SCC-DFTB (tight binding) gives body-centered cubic Ag (+2.4% [001] uniaxial strain) a volume of 19 Å³ per atom. In the lab, unstrained Ag (Fm-3m) shows a volume of 17.05 Å³/atom (293 K, diffraction).

SevenNet-0 (machine-learned potential) predicts that rhombohedral Pd2Ir3Ni2 (R3m, #160) has a shear modulus (Hill average) of 63.13 GPa, a Young's modulus (Hill average) of 174.4 GPa, an elastic constant C11 of 363.9 GPa, an elastic constant C12 of 213.9 GPa, an elastic constant C13 of 163.5 GPa and an elastic constant C33 of 394.4 GPa.